Q: What does GGA-PBE give for a 2D sheet of MoWO₆ (Pm) (2 layers thick) (remark: doubtful)?
A: The ionization energy is 7.57 eV.

Experimentally, GaAs (F-43m) has a band gap of 1.43 eV (zincblende).
Task: estimate the PBE+D3(BJ) result for zinc-blende gallium arsenide (F-43m).
Answer: theoretical Eg 0.32 eV

Task: estimate the GGA-PBEsol result for Pt₃Cs₂Se₄ (Fmmm).
Answer: ΔEf -0.69 eV/atom

Task: estimate the PET-MAD-S 1.6+D3(BJ) (machine-learned potential) result for a 2D sheet of Bi₅SbTe₉ (Cm) (1-layer).
Answer: cleavage energy 0.33 J m-2

Q: What does GGA-PBE give for Hf3ZrO8 (I-42m)?
A: The volume is 11.3 Å3/atom.

Q: What does GGA-PBE give for the (010) facet of InS (indium monosulfide) (Pnnm) (10.7-Å-thick slab)?
A: The specific surface energy is 0.71 J m-2.

In the lab, BaCl2 (Pnma) shows a formation enthalpy of -855 kJ/mol (298 K).
Task: estimate the rSCAN result for orthorhombic barium chloride (remark: doubtful: it includes the strain energy of another functional's geometry).
Answer: ΔEf -2.91 eV/atom

Task: estimate the GGA-PBEsol result for BeCd4Se2Te3 (Cm).
Answer: directionally averaged hole effective mass (harmonic mean) 0.203 m₀

Task: estimate the GGA-PBEsol result for cadmium substituting for zinc in In₂Zn (I4/mcm) (doped with 25% cadmium).
Answer: ΔV_atom/V_atom 3.544 %

Measurements on ZnMgO2 (alloy, P63mc) find a band gap of 4.5 eV (film).
Task: estimate the rSCAN result for the ZnMgO₂(10-10) surface (R-3m) (5.2-Å-thick slab).
Answer: theoretical Eg 0.97 eV

Task: estimate the GGA-PBE result for the α-tungsten diphosphide(100) surface (3.7-Å-thick slab) (remark: doubtful).
Answer: D(E) averaged from about 0.2 eV below to about 0.2 eV above EF 0.375 states/eV per atom

Task: estimate the GGA-PBE result for the FePt(10-10) surface (R-3m) (5.5-Å-thick slab).
Answer: mean nearest-neighbour distance 2.575 Å, slab thickness between the outermost nuclei 4.700 Å and minimum atomic pair distance r_min 2.496 Å

Q: What does GGA-PBE give for V₂CdZnO₇ (C2)?
A: The ΔEf is -1.94 eV/atom.

Task: estimate the LDA result for the Al₂GaP₃(11-20) surface (P3m1) (5.8-Å-thick slab).
Answer: ionization energy 5.74 eV

Task: estimate the GGA-PBE result for the AlMn₂Nb(110) surface (Fm-3m) (8.5-Å-thick slab).
Answer: specific surface energy 2.26 J m-2

Task: estimate the GGA-PBE result for a neutral Ti-on-Al antisite in Ti3Nb3Al2C4 (P-3m1) (48-atom cell).
Answer: D(E) averaged from about 0.4 eV below to about 0.4 eV above EF 0.385 states/eV per atom

Q: What does GGA-PBEsol give for the (111) facet of purple plague (AuAl₂) (Fm-3m) (13.9-Å-thick slab)?
A: The specific surface energy is 1.20 J m-2.

Q: What does optB88-vdW give for the (001) surface of eta-AuSn4 (Ccce) (13.0 Å film) (remark: doubtful)?
A: The D(E) averaged from about 0.2 eV below to about 0.2 eV above EF is 0.453 states/eV per atom.

Q: What does GGA-PBE give for a neutral Cd-on-Ni antisite in CdNiO2 (R-3m) (28-atom cell) (remark: doubtful)?
A: The D(E) averaged from about 0.4 eV below to about 0.4 eV above EF is 0.107 states/eV per atom and the spin polarization ratio near the Fermi energy is -23.71 %.

Q: What does GFN1-xTB (tight binding) give for GeSiC₂ (Amm2) (remark: doubtful: it relaxed to a cell whose proportions differ from the given one's by over 8%)?
A: The theoretical largest eigenvalue gap in the neighborhood of the Fermi level is 2.071 eV and the theoretical HOMO-LUMO gap is 2.071 eV.

Task: estimate the GGA-PBEsol result for a neutral vacant zinc site in ZnMnSe₂ (R3m) (28 atoms per supercell) (remark: not the ground state).
Answer: total spin magnetic moment of the cell 33 μ_B and max. atomic spin moment ms 4.089 μ_B

Task: estimate the HSE06@PBE result for the tetragonal hafnium oxide(100) surface (5.3-Å-thick slab).
Answer: ionization energy 5.80 eV

Task: estimate the PBE+rVV10L result for the SnHfO₄(001) surface (P2/c) (10.6-Å-thick slab).
Answer: ionization energy 5.96 eV

Task: estimate the GGA-PBE result for the (100) surface of Tl2CdSnTe4 (I-42m) (13.0 Å film).
Answer: conduction band minimum below the vacuum level 4.50 eV